DFT results

compound & symmetry & system & experimental value & functional & remark & result \\
\hline
Ru2CuZn & P4mm & - & - & r²SCAN+rVV10 & - & lowest optical phonon at the zone centre (negative if imaginary) 134.4 cm⁻¹ \\
rhombohedral Sb & R-3m & +0.5% biaxial strain in the (11-20) plane & - & hybrid DFT (HSE06) & doubtful: the k-mesh, or the interpolation on it, may be too coarse & density of states within about 0.2 eV of the Fermi level 0.048 states/eV per atom \\
InAl₂GaAs₂Sb₂ & Pm, monoclinic & - & - & hybrid DFT (HSE06) & - & volume 27 Å³/atom \\
MnZnSi & I4/mmm, tetragonal & - & - & HSE12s & - & calculated band gap 0.0 eV \\
SrGaAlSe₄ & P4/nbm, tetragonal & - & - & hybrid DFT (HSE06) & - & elastic Debye temperature 231.8 K \\
Pd₂AgZn & P4/mmm, tetragonal & - & - & DFT-PBEsol & - & elastic Debye temperature 294.6 K \\
W₂NbSb & P4₂/mmc, tetragonal & - & - & DFT-PBEsol & - & phonon-limited resistivity at 300 K 20 μΩ cm \\
Hf₆VMoSi₄ & C2/m, monoclinic & - & - & DFT (r2SCAN) & - & mean distance from Mo to its 12 nearest neighbours 2.902 Å; mean distance from V to its 12 nearest neighbours 2.892 Å \\
RuIrNi₂Al₄ & Pmm2, orthorhombic & - & - & MACE-MPA-0 (machine-learned potential) & doubtful: the cell is unstable against strain in DFT & shear modulus (Hill average) 88.63 GPa; Young's modulus (Hill average) 230.6 GPa; Poisson's ratio (Hill average) 0.301; longitudinal speed of sound in a polycrystal 6.103 km/s; transverse speed of sound in a polycrystal 3.257 km/s; elastic Debye temperature 462.1 K \\
InCuSe2 & R-3m & - & InCuSe2 (I-42d): highest zone-centre phonon 212 cm⁻¹ (unpolarised far-infrared reflectivity) & DFT-PBEsol & without LO-TO splitting & top optical phonon 321 cm-1 \\
Hg₂Mg₂STe₂Se & Amm2, orthorhombic & on the lattice of Cd2Mg2STe2Se & - & PET-OMat-S (machine-learned potential) & - & lowest optical phonon at the zone centre (negative if imaginary) 19.81 cm⁻¹ \\
LaZnPO & R3̄m, rhombohedral & -1.5% uniaxial strain along [11-20] & - & DFT-PBEsol & - & energy relative to the unstrained cell 1.907 meV/atom; uniaxial stress, positive in tension -2.276 GPa \\
Sn₃TeSe₅ & R3, rhombohedral & +1.5% biaxial strain in the (0001) plane & - & r²SCAN+rVV10+SOC & - & calculated band gap 0.4 eV \\
CsCuC₂ & P4₂/mmc, tetragonal & +1.5% uniaxial strain along [110] & - & DFT-PBEsol & - & volume 27 Å³/atom \\
Ag₂CdO₄ & I4₁/a, tetragonal & - & - & DFT (LDA) & - & mean electron mass 2.77 m_e \\
Al₂RuCu & Fm3̄m, cubic & on the lattice of Ti2RuCu & - & DFT-PBEsol & without LO-TO splitting & top optical phonon 283 cm-1 \\
CuAl2-type Ta2Ni & I4/mcm & +2% biaxial strain in the (100) plane, other dimensions held & unstrained Ta2Ni (C16, I4/mcm): band gap 0 eV (a metal, no gap) & hybrid DFT (HSE06) & - & calculated band gap 0.0 eV \\
Ti₃Si & Pm3̄n, cubic & - & - & r²SCAN+rVV10 & - & calculated band gap 0.0 eV \\
hafnon (hafnium orthosilicate) & - & -1.5% biaxial strain in the (001) plane & unstrained HfSiO4 (I41/amd): volume 10.73 Å³/atom (diffraction) & OFR2 & - & volume 10 Å³/atom \\
CaO (calcia) & P6₃/mmc, hexagonal & - & CaO (Fm-3m): band gap 6.9 eV (direct, from optical data) & hybrid DFT (HSE06) & - & calculated band gap 4.8 eV \\
LaPdIn₂Si & Imm2, orthorhombic & - & - & WC & - & density of states within about 0.2 eV of the Fermi level 0.271 states/eV per atom \\
BaCa3Si8 & R32 & - & - & DFT-PBEsol & - & volume 22 Å³/atom \\
Na₃Ag₃Sb₂ & R3̄m, rhombohedral & - & - & DFT (r2SCAN) & - & volume 26 Å³/atom \\
TiCoAl₅ & P4/mmm, tetragonal & - & - & DFT-PBEsol & - & volume 15 Å³/atom \\